{"compound": "Au6Ga", "space_group": "R-3", "method": "DFT-PBEsol", "V/N [Å³/atom]": 16.9}
{"compound": "PuSn", "space_group": "Fm-3m", "method": "MACE-MPA-0 (machine-learned potential)", "remark": "not the ground state", "V/N [Å³/atom]": 32.0}
{"compound": "ordered In0.4Ga0.6As0.6Sb0.4", "space_group": "R3m", "system": "[0001] axis strained uniaxially by +0.75%", "method": "DFT-r2SCAN", "V/N [Å³/atom]": 27.7}
{"compound": "ordered Ba0.5Ca1.5Ni3Cu", "space_group": "R3m", "method": "DFT-PBEsol", "V/N [Å³/atom]": 15.7}
{"compound": "BaAgPO4", "space_group": "P-42c", "method": "DFT-r2SCAN", "V/N [Å³/atom]": 19.6}
{"compound": "CePtSi", "space_group": "I4_1md", "system": "under 4.5 GPa pressure", "method": "rVV10+SOC", "V/N [Å³/atom]": 20.6}
{"compound": "Rb2TeCl4I2", "space_group": "I4/m", "method": "sX-LDA", "V/N [Å³/atom]": 32.7}
{"compound": "RhCu7", "space_group": "Fm-3m", "system": "under biaxial strain of +2% in the (001) plane", "method": "r²SCAN+rVV10", "V/N [Å³/atom]": 11.8}
{"compound": "Li3Ag2Cu", "space_group": "Amm2", "method": "DFT-PBEsol", "V/N [Å³/atom]": 14.9}
{"compound": "alpha-tungsten monoboride", "space_group": "I4_1/amd", "system": "under biaxial strain of +1% in the (110) plane", "method": "DFT-PBEsol", "V/N [Å³/atom]": 10.4, "expt.": "unstrained WB (I41/amd): volume 10.27 Å³/atom (diffraction)"}
{"compound": "Cr3Al4", "space_group": "I4/mmm", "method": "PET-OMat-S (machine-learned potential)", "V/N [Å³/atom]": 13.6}
{"compound": "C10H8Cl2F2N2Pt", "space_group": "P-1", "system": "under 1.5 GPa pressure", "method": "r²SCAN+D3(BJ)-ATM+SOC", "V/N [Å³/atom]": 10.7, "expt.": "C10H8Cl2F2N2Pt (P-1) at ambient pressure: volume 11.95 Å³/atom (150 K, diffraction)"}